Simulation summary

Compound, Space group, System, experimental value, Functional, Remark, Result
C22H17N, C2, under an applied pressure of 1 GPa, "C22H17N (C2) at ambient pressure: volume = 9.67 Å³/atom (133 K, diffraction)", HSE06+D3, -, volume per atom 8.9 A^3/atom
La2GaAl2Sb, P-6m2, -, -, TM, -, volume per atom 24.6 A^3/atom
2H-CuAlO2, P63/mmc, -, volume = 9.99 Å³/atom (diffraction), SevenNet-0 (machine-learned potential), -, volume per atom 10.2 A^3/atom
AsSe, P21/c, at 4 GPa, "AsSe (amorphous) at ambient pressure: optical gap = 1.55 eV (298 K, photon energy where absorption coefficient is about 8 cm-1, optical transmission)", r2SCAN+D3(BJ), -, calculated Eg 0.83 eV
wadsleyite (Mg2SiO4), Imma, under an applied pressure of 20 GPa, Mg2SiO4 (Imma) at ambient pressure: volume = 9.62 Å³/atom (diffraction), rigid-ion Morse (force field), -, volume per atom 9.0 A^3/atom
GeBr3, R-3, -, -, r2SCAN+D3(BJ), -, calculated Eg (direct) 3.169 eV
KLaSiSe2S2, P21, -, -, DFT-HSE06, -, ρ 3.556 g/cm³; nearest-neighbor distance averaged over all atoms 2.456 Å; cell length a 6.760 Å; cell length b 6.878 Å; c-axis length 9.081 Å; conventional unit-cell parameter β 108.7 deg
InCo2AsP, Fmm2, -, -, DFT-PBEsol, -, ρ 7.781 g/cm³; nearest-neighbor distance averaged over all atoms 2.376 Å; cell length a 5.449 Å; cell length b 5.946 Å; c-axis length 8.920 Å; mean distance between the indium site and the 16 closest atoms 3.048 Å
CaGa2Se2Te2, Cccm, +3.6% (001) biaxial strain, -, TASK, -, calculated Eg 1.80 eV
CdHg3S4, P-43m, "+3% biaxial strain in the (110) plane, other dimensions held", -, MACE-MPA-0+D3(BJ) (machine-learned potential), -, elastic strain energy 16.86 meV atom⁻¹; direction-averaged in-plane stress σip (positive for tension) 3.249 GPa
A15 Nb3Si, Pm-3n, -1.5% biaxial strain in the (001) plane, -, DFT-r2SCAN, doubtful, elastic strain energy 6.353 meV atom⁻¹
ε-MoO3, -, -1% (001) biaxial strain, unstrained MoO3 (Pnma): volume = 12.68 Å³/atom (diffraction), DFT (LDA), -, volume per atom 11.8 A^3/atom
MnAgGa2Te4, I-42m, -, -, DFT-PBEsol, -, volume per atom 29.9 A^3/atom
HgZn4SeTe4, Cm, under an applied pressure of 1.5 GPa, -, DFT-HSE06, -, cell length a 22.37 Å; cell length b 4.293 Å; c-axis length 6.055 Å; ρ 6.235 g/cm³; nearest-neighbor distance averaged over all atoms 2.581 Å; minimum distance from Se to its nearest neighbors 2.468 Å
TaSn3Se8, P3m1, -, -, r2SCAN+rVV10, -, ρ 6.343 g/cm³; nearest-neighbor distance averaged over all atoms 2.682 Å; cell length a 3.750 Å; c-axis length 25.13 Å; mean distance between the tantalum site and the 6 closest atoms 2.647 Å
SrRhO6Br, P312, -, -, DFT-HSE06, doubtful: two programs disagree under PBEsol, calculated Eg 2.65 eV
cinnabar HgTe, -, -, HgTe (F-43m): refractive index = 3.7, DFT (LDA), -, E_onset (α = 10 μm⁻¹) 1.414 eV; reflectivity R(λ = 589 nm) 55.79 %; n at 589 nm 4.395; optical constant k at λ = 589 nm 3.264; n at 193 nm 1.190; optical constant k at λ = 193 nm 1.808
CoCuAl3, I4mm, -, -, RPA@r2SCAN, -, ΔEf -0.23 eV per atom
AgCdAlTe3, Cm, -0.8% biaxial strain in the (001) plane, -, DFT-PBEsol, doubtful, directionally averaged hole effective mass (harmonic mean) 0.568 m_0
CrSCl, P3m1, under an applied pressure of 4 GPa, -, PBEsol+DMFT, -, max. long-lived d moment (PM state) 3.073 μB; largest instantaneous d-shell magnetic moment 3.289 μB
W2Si, P-31m, -, -, DFT-HSE06, -, mean density of states in a window of roughly ±0.2 eV centred on EF 0.287 states/eV per atom
Li2CdSiS2Te2, C2, -, -, DFT-r2SCAN, -, bulk modulus B 37 GPa
β-tetrathiafulvalene (C6H4S4), -, -, -, HSE12, -, calculated Eg (direct) 3.000 eV; directionally averaged hole effective mass (harmonic mean) 2.344 m_0
Ru4CuAl5, P4/mmm, "+3% uniaxial strain along [100], other dimensions held", -, DFT-r2SCAN, -, nearest-neighbor distance averaged over all atoms 2.579 Å; minimum distance from Cu to its nearest neighbors 2.645 Å; maximum first-shell bond length around copper 3.105 Å